Simulation summary

antifluorite sodium selenide by PET-OMAD-S (machine-learned potential) => modulus of rigidity (Hill average) 13.86 GPa, Young's modulus (Voigt–Reuss–Hill average) 34.69 GPa, elastic stiffness coefficient c11 42.26 GPa, elastic stiffness coefficient c12 13.82 GPa, elastic stiffness coefficient c44 13.62 GPa, Poisson's ratio νH in the Hill approximation 0.252
trigonal NbRu3Al2 (space group P-3m1) by GGA-PBEsol => cell volume per atom 14.0 Å³ per atom
antifluorite disodium oxide by mBJ (remark: doubtful) => reciprocal of the direction-averaged inverse hole effective mass 3.663 m₀
wurtzite boron phosphide (space group P63mc), at 3 GPa by PET-OMat-S+D3(BJ) (machine-learned potential) => lowest zone-center optical phonon frequency (negative if imaginary) 208.4 cm^-1, isotropic average of the lattice thermal conductivity tensor at 300 K 470.9 W/mK, lattice thermal conductivity κ⊥ (normal to c) at 300 K 498.8 W/mK, lattice thermal conductivity in the c direction at 300 K 415.2 W/mK, orientation-averaged phonon thermal conductivity at 300 K for isotopically pure material 522.0 W/mK [measured: BP (F-43m) at ambient pressure: thermal conductivity = 350 W/(m K) (300 K)]
tetragonal TlYSe2 (space group I4/mcm) by r²SCAN => electron band mass 0.38 m₀
BaSr3N2Br2 (space group Pm) by GGA-PBEsol => cell volume per atom 25.0 Å³ per atom
rhombohedral GaScAl2N4 (space group R-3m) by r²SCAN (remark: doubtful: it includes the strain energy of another functional's geometry) => E_f -1.29 eV/atom
zinc-blende beryllium selenide, -0.75% uniaxial strain along [111] by GW (G0W0 from PBE) => calculated energy band gap 3.68 eV [measured: unstrained BeSe (F-43m): band gap = 4.2 eV]